Calculated properties

Na3SeO4F in #215; PBEsol; atomic volume: 14.1 Å3/atom
MgOsO4 in #30; r2SCAN; atomic volume: 10.6 Å3/atom
Ca2Y2AgAuTe6 in Amm2, +2% biaxial strain in the (001) plane; r2SCAN; atomic volume: 30.4 Å3/atom
zirconium germanate (ZrGeO4) in #88, biaxially strained by +0.75% in the (001) plane; PBEsol; atomic volume: 10.5 Å3/atom [experiment: unstrained ZrGeO4 (I41/a): volume = 10.41 Å³/atom (diffraction)]